Ga2Rh2La in P4/nmm, no. 129 / r2SCAN meta-GGA / magnetic moment per atom 0.00 μB per atom
Ni3Fe2GeO8 in R-3m / r²SCAN+U / magnetic moment per atom 0.29 μB per atom
Li2CsAs in I4_1/amd, no. 141 / r2SCAN meta-GGA / magnetic moment per atom 0.00 μB per atom
SrYPd2Bi3 in Pmm2 / r2SCAN meta-GGA / magnetic moment per atom 0.00 μB per atom
GaPdMn2 in I4/mmm, no. 139 / r2SCAN meta-GGA / magnetic moment per atom 0.00 μB per atom
Cd4Nb2O9 in P3c1 / r2SCAN meta-GGA / magnetic moment per atom 0.00 μB per atom
ZrGe7 in Cmcm, no. 63 / r2SCAN meta-GGA / magnetic moment per atom 0.00 μB per atom
Cu2NiO3 in Cmmm / r²SCAN+U / magnetic moment per atom 0.00 μB per atom
SrMg5Ge3 in Pnma / r2SCAN meta-GGA / magnetic moment per atom 0.00 μB per atom
Zn3Li2P2H2 in P1, no. 1 / r2SCAN meta-GGA / magnetic moment per atom 0.00 μB per atom
Tc3Mo2La5SrLiO18 in P1, no. 1 / HSE06 hybrid DFT / magnetic moment per atom 0.10 μB per atom
Cu2V2La in P3m1, no. 156 / r2SCAN meta-GGA / magnetic moment per atom 0.00 μB per atom
Ga2BeGeN4 in Pmn2_1, no. 31 / r2SCAN meta-GGA / magnetic moment per atom 0.00 μB per atom
Ti2SiC MAX phase / r2SCAN meta-GGA / magnetic moment per atom 0.00 μB per atom
Rh3Fe2Nb in P4/mmm, no. 123 / r2SCAN meta-GGA (remark: the magnetic order is undecided) / magnetic moment per atom 0.00 μB per atom
FeBr2 (iron(II) bromide) in Pbcn, no. 60 / r²SCAN+U+rVV10 / magnetic moment per atom 0.00 μB per atom [measured: FeBr2 (P-3m1): saturation moment per atom = 1.416 μB (in a saturating field, 4.2 K, magnetization above the metamagnetic transition at 3.15 T)]